In experiments on BiO2 (C2/c), the optical gap is 2.0 eV (at an unstated temperature). We ran DFT-HSE06 on tetragonal BiO2 (space group P42/mnm, no. 136) and found that its calculated band gap in the presence of spin-orbit coupling is 0.00 eV.
When orthorhombic ScMgPt (space group Pnma, no. 62) is calculated with DFT-r2SCAN, the calculated band gap in the presence of spin-orbit coupling is 0.00 eV.
When Au2Ga13 (space group P-1) is calculated with DFT-r2SCAN, the calculated band gap in the presence of spin-orbit coupling is 0.00 eV.
We ran r²SCAN+rVV10 on cubic Rb2AgCmBr6 (space group Fm-3m, no. 225) and found that its calculated band gap in the presence of spin-orbit coupling is 2.63 eV.